HSE06 gives Ba2BiNa2Sb (space group No. 115) a volume of 42.2 Å³/atom.
optB86b-vdW predicts that CdGeP2 (cadmium germanium diphosphide) (space group No. 115) has a calculated band gap of 0.00 eV. Measurements on CdGeP2 (I-42d) find a band gap of 1.8 eV.
r2SCAN gives CdPbSe4Sn2 (space group No. 12) a lowest optical phonon at the zone centre (negative if imaginary) of 26.70 cm⁻¹.
LDA gives Mg2SSe4Zn3 (space group No. 160) (+1.6% biaxial strain parallel to (10-10), zero out-of-plane strain) a calculated band gap of 1.10 eV.
PET-OMat-S (machine-learned potential) gives CoFeNi4Ta2 (space group No. 65) an energy of formation of -0.25 eV/atom.
r2SCAN+SOC gives Nb2Ru3Ti (space group No. 123) a density of states within about 0.2 eV of the Fermi level of 0.932 states/eV per atom.
r2SCAN+rVV10 gives NiPdReSe6 (space group No. 149) a density of states within about 0.2 eV of the Fermi level of 0.778 states/eV per atom.
r2SCAN gives InP2Rb3 (space group No. 72) a mean electron mass of 0.18 m_e.
PET-OMat-S (machine-learned potential) predicts that CaAg2GeS4 (space group I222) has a bulk modulus of 30 GPa.
MS-PBEl gives YNiAuZn (space group R3m) a volume of 18.4 Å³/atom.
HSEsol+SOC predicts that La3Y3InGa2Ge3 (space group C2) has a density of states within about 0.4 eV of the Fermi level of 0.563 states/eV per atom and an energy of mixing from LaYGaGe and LaYInGe in the Amm2 structure of 5.258 meV/atom.
SG4 gives inverse perovskite InNTi3 (under uniaxial strain of +4.5% in the [001] direction, other dimensions fixed) a lowest optical phonon at the zone centre (negative if imaginary) of 161.1 cm⁻¹.